First-principles data

MgHg₂S₃ (space group Cc), ε = +3.6% along [010], all other strain components zero; MACE-MPA-0 (machine-learned potential) (remark: without LO-TO splitting); ω_max(Γ): 290 cm-1
Zr₂InN (space group R3̄m), fixed Ti₂InN cell; DFT-r2SCAN (remark: without LO-TO splitting); ω_max(Γ): 645 cm-1
AgTeO₃ (space group P2₁/m); MACE-MPA-0 (machine-learned potential) (remark: without LO-TO splitting); ω_max(Γ): 716 cm-1
L12 Mn₃Ge (space group Pm3̄m), under biaxial strain of +1% in the (001) plane; DFT-PBEsol (remark: without LO-TO splitting); ω_max(Γ): 306 cm-1
ZrS₂ (zirconium disulphide) (space group P2₁/m); DFT-PBEsol (remark: without LO-TO splitting); ω_max(Γ): 346 cm-1 [experiment: ZrS2 (P-3m1): highest zone-centre phonon = 335 cm⁻¹ (Raman at room temperature)]
W₂Se₃Te (space group P6̄m2); r²SCAN+D3(BJ) (remark: without LO-TO splitting); ω_max(Γ): 306 cm-1
BeZn₄Se₂Te₃ (space group Cm); DFT-HSE06 (remark: without LO-TO splitting); ω_max(Γ): 479 cm-1
K₄H₂ClBr (space group P2/m), under biaxial strain of +3% in the (001) plane; DFT-HSE06 (remark: without LO-TO splitting); ω_max(Γ): 570 cm-1
Mg₃Pt₂Au (space group P4/mmm); DFT-PBEsol (remark: without LO-TO splitting); ω_max(Γ): 315 cm-1
LuMoO₄Cl (space group P1̄); PET-MAD-S 1.6 (machine-learned potential) (remark: without LO-TO splitting); ω_max(Γ): 932 cm-1
Pb₂CdSeTe₂ (space group Imm2); PET-OMat-S (machine-learned potential) (remark: without LO-TO splitting); ω_max(Γ): 114 cm-1
WAlO₄ (space group C2/m), under biaxial strain of -2% in the (001) plane; DFT-PBEsol (remark: without LO-TO splitting); ω_max(Γ): 890 cm-1
Ni₆HfAl (space group P6̄m2); MACE-MPA-0 (machine-learned potential) (remark: without LO-TO splitting); ω_max(Γ): 267 cm-1
InAl3P2As2 (space group R3m), -1% biaxial strain in the (0001) plane; DFT-PBEsol (remark: without LO-TO splitting); ω_max(Γ): 448 cm-1
Cd3Hg2Zn3S8 (space group P3m1); PET-MAD-S 1.6+D3(BJ) (machine-learned potential) (remark: without LO-TO splitting); ω_max(Γ): 340 cm-1
Hf₂PtS₂Se₄ (space group P3m1); r²SCAN+rVV10 (remark: without LO-TO splitting); ω_max(Γ): 321 cm-1
Ga₄AlP₃As₂ (space group R3m); DFT-r2SCAN (remark: without LO-TO splitting); ω_max(Γ): 448 cm-1
La6Sb3Se2S (space group C2/m); DFT-r2SCAN (remark: without LO-TO splitting); ω_max(Γ): 194 cm-1
Nd₂AuZnSi₂ (space group P6̄m2); SevenNet-0 (machine-learned potential) (remark: without LO-TO splitting); ω_max(Γ): 291 cm-1
1T-hafnium(IV) selenide, at 1 GPa; HSE06+D3(BJ) (remark: without LO-TO splitting); ω_max(Γ): 236 cm-1
Mg₂Os₂P (space group P4/mbm); DFT-PBEsol (remark: without LO-TO splitting); ω_max(Γ): 426 cm-1
Mg₃Sc₂O₆ (space group R3m); DFT-PBEsol (remark: without LO-TO splitting); ω_max(Γ): 683 cm-1
ZnAl₂Se₄ (zinc aluminum selenide) (space group I4̄2m), under biaxial strain of -2% in the (110) plane; DFT-PBEsol (remark: without LO-TO splitting); ω_max(Γ): 409 cm-1
BiSbSe₃ (space group Pmn2₁); r²SCAN+D3(BJ) (remark: without LO-TO splitting); ω_max(Γ): 215 cm-1